formula; symmetry; case; functional; remark; result; measured
NaLiBe2As2; P4/nmm; -; HSE06; -; calculated band gap 1.76 eV; -
Y3Si6N11; P4bm; -; r2SCAN; -; magnetic moment 0.00 μB/atom; -
B5CN4; I-4; -; linear response in PBEsol; -; electron-phonon coupling λ 0.90; -
CdIn4P4S; R3m; -; r2SCAN; -; magnetic moment 0.00 μB/atom; -
Ti2PoO6; Pbcn; start: r²SCAN; GW (G₀W₀@r2SCAN); -; calculated band gap 4.04 eV; -
In4S5; P-3m1; -; r2SCAN+rVV10; -; magnetic moment 0.00 μB/atom; -
HfTaN3; R-3; wavelength: 355, thickness: 2000, diameter: 80, bias: 5, gap: HSE06, bands: semilocal; AMSET (on r2SCAN's bands); -; "mobility of electrons in the photodiode 118.2 cm²/(V s); mobility of holes in the photodiode 48.7 cm²/(V s)"; -
MgCd2Sb6; I4122; (111) surface; r2SCAN+rVV10; perhaps lowered by a distortion; surface energy 0.59 J/m2; -
La9ScAl4S21; R3; -; r2SCAN; -; "density 4.16 g/cm³; cohesive energy 5.49 eV/atom"; -
MoSe2; P63mc; carriers: electrons; HSE06 with spin-orbit coupling where it matters, over all directions; -; electron effective mass 0.61 m_e; MoSe2 (1H monolayer, P63/mmc): electron mass 0.8 m_e (monolayer, temperature dependence of Shubnikov-de Haas oscillation amplitude)
ordered GeTe0.75Se0.25; P6_3mc; -; r2SCAN+rVV10; -; volume 27.3 Å³/atom; -
Li4Au2InSn; I-42d; -; r2SCAN, from the optical spectrum; -; plasma energy of the free electrons 6.02 eV; -
Cs2RbAsTe3; C2/c; -; r2SCAN+rVV10; -; formation energy -0.92 eV/atom; -
CdIn3SnP5; C222_1; -; r2SCAN+rVV10; -; formation energy -0.28 eV/atom; -
Ti3Ru2O11; C2/c; -; HSE06, on the structure from r2SCAN, of the electrons alone, at long wavelengths; -; "refractive index 3.161; birefringence 0.786"; -
Sb2O(SO4)2; C2; -; PBEsol; -; formation energy -1.38 eV/atom; -
Ge3Si4H2Se3Cl6; P21/c; -; r2SCAN+rVV10; -; volume 25.1 Å³/atom; -
HfMoTe2S2; P-3m1; temperature: 300, bands: hse06, doping: 20; r2SCAN's bands fitted to HSE06's (with spin-orbit coupling); -; band gap of the bands used, in HSE06 with spin-orbit coupling, negative for an overlap 0.05 eV; -
Ga11Ti2V11O48; P1; -; r2SCAN; -; magnetic moment 0.00 μB/atom; -
WCrSi4; P6_422; -; r2SCAN; -; magnetic moment 0.00 μB/atom; -
YAgCu4O8; I-4; temperature: 300; Boltzmann equation in r2SCAN; -; "mean lattice thermal conductivity at 300 K by the Boltzmann equation in r2SCAN 6.92 W/(m K); lattice thermal conductivity in its worst direction at 300 K by the Boltzmann equation in r2SCAN 5.97 W/(m K); ratio of the best direction's lattice thermal conductivity to the worst's at 300 K by the Boltzmann equation in r2SCAN 1.47; mean width of the phonons, as a share of their frequency, at 300 K by the Boltzmann equation in r2SCAN 1.45 %; share of the lattice thermal conductivity that is tunnelling between modes at 300 K by the Boltzmann equation in r2SCAN 4.54 %"; -
Sc6MoO12; R-3; -; derived from AMSET without the carriers' screening of phonons (r2SCAN's bands fitted to HSE06's, with spin-orbit coupling), and from the phonons' Boltzmann equation (r2SCAN); -; peak figure of merit with electrons at 900 K for the lattice scaled from 300 K 0.050; -
perovskite calcium titanate; Pnma; -; r2SCAN, on the structure from r2SCAN, of the electrons alone, at long wavelengths; -; "refractive index in r2SCAN 2.375; birefringence in r2SCAN 0.014"; refractive index 2.4 (perovskite, at 589 nm, mean index, synthetic), size of the birefringence 0.017 (perovskite, at 589 nm)
Pb2Se5; P2_12_12; -; HSE06; -; calculated band gap 1.55 eV; -